Computed values

We ran HSE06 hybrid DFT on a sheet of SnSe2 and found that its calculated widest gap near the Fermi level is 1.454 eV and its calculated gap between filled and empty levels is 1.454 eV.

When a free-standing 2D crystal of Hf<sub>2</sub>ZrSe<sub>6</sub> (C2/m) (2 monolayers) is calculated with DFT-LDA, the calculated smallest direct gap is 0.328 eV.

We ran r2SCAN meta-GGA on rock-salt LiH and found that its volume is 8.2 Å³ per atom. As measured, LiH (Fm-3m) has a volume of 8.16 Å³/atom (diffraction).

We ran DFT (PBEsol) on the MnP-type PdSi(100) surface (Pnma) (16.6 Å thin film) and found that its work function is 4.98 eV.